Simulation summary

crystal, space group, experimental value, theory, remark, result
olivine-type CaYGaO4, -, -, HSE06 hybrid DFT, -, V/N 14 A^3/atom
Ba2Zn6Ge3, P-62m, -, r2SCAN meta-GGA, -, E_f -0.4 eV/atom
Tl2Cu2Hf3Se8, "C2/m, monoclinic", -, r2SCAN meta-GGA, another defect is cheaper, formation energy of the most stable exchange antisite pair 2.05 eV
BaCu2O2, "I41/amd, tetragonal", -, r2SCAN meta-GGA, -, D_calc 5.98 g/cm3; energy above the lowest-energy combination of other phases -4 meV/atom; cohesive energy E_c 4.60 eV/atom
KNb6S8, P-3, -, r2SCAN meta-GGA, -, V/N 18 A^3/atom
ZnGaAsS, "R3m, rhombohedral", -, HSE06+D3, -, computed band-gap energy 2.0 eV
Mg3Hf2Ni2, Cmmm, -, r2SCAN meta-GGA, -, modulus of rigidity (G) 43 GPa; Young's modulus E 107 GPa
CoTaTe2, P21/c, "volume = 22.21 Å³/atom (298 K, diffraction)", r2SCAN+rVV10, -, V/N 23 A^3/atom